First-principles data

As2F8KRb (C2) was studied in HISS+SOC, where its theoretical lowest direct band-gap energy E_dir equals 7.119 eV.

S7SeW4 (Cm) was studied in HSE06+D3(BJ), where its theoretical lowest direct band-gap energy E_dir equals 2.006 eV.

Within DFT-HSE06, Al5InN6 (P31m) (at the lattice parameters of GaAl5N6) is found to have a theoretical lowest direct band-gap energy E_dir of 4.784 eV.

Within DFT-HSE06, wurtzite-stannite CdCu2Se4Si (under uniaxial strain of +3% in the [010] direction, other dimensions fixed) is found to have a theoretical lowest direct band-gap energy E_dir of 1.512 eV, a strain energy Es of 5.512 meV per atom and a uniaxial tensile stress (negative in compression) of 2.522 GPa.

Ag2SiS3 (Cc) was studied in DFT-HSE06, where its theoretical lowest direct band-gap energy E_dir equals 2.528 eV, its Voigt–Reuss–Hill shear modulus equals 16.42 GPa, its polycrystalline Young's modulus (Hill) equals 44.63 GPa, its VRH Poisson's ratio equals 0.359, its polycrystalline longitudinal elastic wave velocity vl equals 4.132 km/s and its speed of sound (shear waves, polycrystal) equals 1.938 km/s.

AsCd4CsP2 (P4/mmm) was studied in r2SCANh, where its theoretical lowest direct band-gap energy E_dir equals 1.285 eV.

S5Se3W4 (P3m1) (at a pressure of 0.5 GPa) was studied in HISS+SOC, where its theoretical lowest direct band-gap energy E_dir equals 0.712 eV.

Within DFT-HSE06, AgAu2ISe3Te (Cm) (uniaxial strain ∥ [001]: +1.5%) is found to have a theoretical lowest direct band-gap energy E_dir of 1.503 eV.

Au2GaBS4 (I-4) was studied in HISS, where its theoretical lowest direct band-gap energy E_dir equals 2.227 eV.

Ag2GeSTe2 (Cmc2_1) was studied in HISS, where its theoretical lowest direct band-gap energy E_dir equals 1.169 eV.

Within PBEsol+D3(BJ), AuCl (I41/amd) (-1.5% biaxial strain in the (001) plane) is found to have a theoretical lowest direct band-gap energy E_dir of 1.855 eV.

Within DFT-HSE06, Cd4S3Se (I4/mmm) is found to have a theoretical lowest direct band-gap energy E_dir of 1.753 eV.

Within DFT-HSE06, hexagonal GaInO3 is found to have a theoretical lowest direct band-gap energy E_dir of 3.519 eV. When GaInO3 (β-Ga2O3 type, C2/m) is measured, the band gap is 3.3 eV (approximate).

Within DFT-HSE06, AsB2Sb (R3m) is found to have a theoretical lowest direct band-gap energy E_dir of 2.140 eV.

Within DFT-r2SCAN, AlAs2Ga (Cm) is found to have a theoretical lowest direct band-gap energy E_dir of 1.397 eV.

Within HSE06+D3(BJ), t-Se ((0001) plane strained biaxially by +4.5%) is found to have a theoretical lowest direct band-gap energy E_dir of 2.238 eV. In experiments on unstrained Se (P3221), the smallest direct gap is 1.95 eV (at an unstated temperature).